Computed values

| crystal | space group | case | experiment | functional | remark | result |
|---|---|---|---|---|---|---|
| BaMg2AgZn | I4mm | (100) surface, 9.1 Å film | - | MS0 | - | work function 3.1 eV |
| AlCa2Si (010) surface | Amm2, no. 38 | 19.9-Å-thick slab | - | PBEsol+D3 | - | density of states within about 0.2 eV of the Fermi level 0.443 states/eV per atom |
| NaC2O2 | P2_1/c, no. 14 | neutral C monovacancy (site 1 of 2), 40 atoms per supercell, pure elements as reference | - | MACE-MPA-0 (machine-learned potential) | - | defect formation energy 0.9 eV |
| Zn4Cu4Ca (101) surface | I4/m, no. 87 | 11.4-Å-thick slab | - | r2SCAN meta-GGA | - | work function 4.2 eV |
| TiCuCsSe3 | P2_1/m, no. 11 | - | - | DFT (PBEsol) | - | volume 25 Å³/atom |
| NiFe2Mn (100) surface | I4/mmm, no. 139 | 5.2-Å-thick slab | - | HISS | - | density of states within about 0.2 eV of the Fermi level 0.155 states/eV per atom; spin polarisation near the Fermi level 52.83 %; largest spin moment on one atom 4.214 μB |
| Hf4NiSi | P4/mcc | neutral Hf vacancy, 24-atom cell | - | DFT-LDA | - | density of states within about 0.4 eV of the Fermi level 0.976 states/eV per atom |
| CuK2Rb3AsP | R3m, no. 160 | - | - | HSE06 hybrid DFT | - | volume 32 Å³/atom |
| Mo3W4 | C2/m, no. 12 | neutral W monovacancy (site 1 of 2), Mo-rich environment, 28 atoms per supercell | - | DFT (PBEsol) | - | defect formation energy 3.5 eV |
| o-hafnium oxide (110) surface | Pca2_1, no. 29 | 3.6-Å-thick slab | HfO2 (phase not stated): electron affinity 2.7 eV | DFT-LDA | - | electron affinity 2.4 eV |
| Co3AgCu3 | R3m | (11-20) surface, 5.1 Å film | - | DFT (PBEsol) | - | surface energy 1.9 J/m2 |
| BiIn3Ba | I4mm, no. 107 | - | - | HISS | - | density of states within about 0.2 eV of the Fermi level 0.319 states/eV per atom |
| WTa10 (001) surface | C2/m, no. 12 | 18.5-Å-thick slab | - | HSE03 | - | work function 3.9 eV |
| damiaoite (In2Pt) | - | Na at the Pt position, 1 in every 8 substituted | - | DFT (PBEsol) | - | substitution energy 2.6 eV |
| PtMnGe (11-20) surface | P-6m2, no. 187 | 10.6-Å-thick slab | - | HSE06 hybrid DFT | - | net moment 1.4 μB/atom |
| triiron tetraselenide (Fe3Se4) | R-3, no. 148 | - | Fe3Se4 (C2/m): ordered moment 2.89 μB (for Fe, on one of the two iron sites, at 4.2 K, by neutron diffraction) | DFT-LDA | - | density of states within about 0.4 eV of the Fermi level 0.688 states/eV per atom; spin polarisation near the Fermi level 7.86 %; largest spin moment on one atom 1.596 μB |
| FeCo2PdNi4 | P-4m2 | - | - | r2SCAN meta-GGA | - | density of states within about 0.4 eV of the Fermi level 0.776 states/eV per atom; spin polarisation near the Fermi level -64.83 %; largest spin moment on one atom 3.050 μB |
| lead diselenide (PbSe2) | I4/mcm, no. 140 | Ti at the Pb position, 1 in every 8 substituted | - | DFT (PBEsol) | - | substitution energy -0.9 eV |
| Sn3GaZr5 | P6_3/mcm, no. 193 | - | - | OFR2 | - | density of states within about 0.4 eV of the Fermi level 0.636 states/eV per atom |
| Sc2Y4O9 | P2_1/c, no. 14 | - | - | DFT (PBEsol) | - | volume 14 Å³/atom |
| PtNi2F8 | - | (001) thin film, roughly 8 angstroms thick, using the ordered phase's crystallographic axes, outermost fluorine atoms replaced by bromine | - | HISS | - | electron affinity 4.4 eV |
| TaMoSi | P-62m | Mn substituting for Mo, 1 in 9 | - | r2SCAN meta-GGA | - | lattice constant a 6.867 Å; lattice constant c 3.310 Å; mean distance from the doped site to its 4 nearest neighbours 2.434 Å; change in volume per atom -1.304 % |
| Al2HfSc4 (0001) surface | R-3m, no. 166 | 7.3-Å-thick slab | - | MS1 | - | density of states within about 0.2 eV of the Fermi level 1.454 states/eV per atom |
| W2S3Te | P2/m, no. 10 | nanosheet, number of layers: 1 | - | DFT-LDA | doubtful: it includes the strain energy of another functional's geometry | energy of formation -0.7 eV/atom |